Simulation summary

KBrF4 (potassium tetrafluoridobromate(III)) (I4/mcm) was studied in HSE06@PBE, where its calculated band gap equals 5.02 eV.

Li3Ag3F5Br (P3m1) was studied in PBE+D3(BJ), where its electronic density of states near the Fermi level (within about 0.4 eV) equals 0.080 states/eV per atom.

Within r2SCAN+rVV10, HgSnSeTe (P-6m2) is found to have an electronic density of states near the Fermi level (within about 0.2 eV) of 0.314 states/eV per atom.

Within DFT (PBEsol), H12CrP4Cl2I (C2/m) is found to have a net magnetic moment μ of 0.15 μB per atom.

Within SevenNet-l3i5 (machine-learned potential), IrNi3Si4 (Pm) is found to have a VRH shear modulus G of 49.70 GPa, an E_Hill of 136.5 GPa, a Hill-averaged Poisson ratio of 0.373, a polycrystalline longitudinal sound velocity of 5.628 km s⁻¹, a shear sound speed (polycrystalline) of 2.533 km s⁻¹ and a Debye temperature (elastic) of 362.8 K.

rhombohedral germanium(II) selenide was studied in HSE06 hybrid DFT, where its calculated direct gap Eg,dir equals 0.691 eV. Measurements on GeSe (Pnma) find a smallest direct gap of 1.15 eV (single crystal, room-temperature absorption).

full-Heusler NbFe2Al (Fm-3m) (-1.5% biaxial strain in the (001) plane) was studied in DFT (PBE), where its elastic strain energy equals 8.432 meV atom⁻¹ and its direction-averaged in-plane stress σip (positive for tension) equals -6.748 GPa.

cinnabar-type mercury(II) selenide was studied in DFT (PBEsol), where its calculated band gap equals 0.54 eV. In experiments on HgSe (F-43m), the band gap is 0.0 eV (zero-gap material).